{"compound": "Np", "space_group": "P4/nmm", "system": "+2.4% biaxial strain in the (001) plane", "method": "r2SCAN", "volume per atom [Å³ per atom]": 18.6, "expt.": "unstrained Np (Pnma): volume 19.22 Å³/atom (diffraction)"}